DFT results

PBEsol run on orthorhombic Mg4SSe2Te in #39 (remark: doubtful) finished: hole mass (harmonic mean over directions) = 0.666 m_e
r2SCAN+rVV10 run on orthorhombic Hf2ZrGeO8 in #65 finished: electron effective mass = 0.73 electron masses
MS2 run on tetragonal AlVO4 in #141 finished: hole mass (harmonic mean over directions) = 1.406 m_e
r²SCAN run on kesterite-type Cu2ZnSnS4, under uniaxial strain of -3.6% in the [110] direction, other dimensions fixed finished: theoretical smallest direct gap = 0.590 eV
PBEsol run on CaTl2Se2O8 in R-3m finished: volume = 15.6 Å³ per atom
HSE06 run on In3Al2P5 in R3m finished: theoretical smallest direct gap = 2.051 eV; vs experiment: In3Al2P5 (alloy, P63mc): band gap 2.23 eV (nanostructure, 300 K, photoluminescence)
r²SCAN run on Ca2Cu2ZnO2S2 in I4/mmm, +3% biaxial strain in the (100) plane finished: volume = 15.2 Å³ per atom
r²SCAN run on tetragonal WTi8 in #139, lattice fixed to that of WMo8 finished: mean distance to the nearest neighbour = 2.678 Å, mean distance from the Ti site to its 8 nearest neighbours = 2.741 Å
HSE06 run on hexagonal La2PdAs2 in #194 (remark: doubtful: it includes the strain energy of another functional's geometry) finished: formation energy = -1.65 eV per atom
PET-OMat-S (machine-learned potential) run on orthorhombic RuRhCo6 in #25, -2% (001) biaxial strain finished: volume = 11.5 Å³ per atom
PET-MAD-S 1.6 (machine-learned potential) run on trigonal PbCdTe2 in #156 finished: elastic constant C11 = 40.88 GPa, elastic constant C12 = 22.02 GPa, elastic constant C13 = 21.16 GPa, elastic constant C33 = 46.29 GPa, elastic constant C44 = -8.28 GPa
r²SCAN run on hexagonal Mn5Si3 in #193, -0.5% (0001) biaxial strain finished: volume = 10.9 Å³ per atom; vs experiment: unstrained Mn5Si3 (P63/mcm): volume 12.38 Å³/atom (diffraction)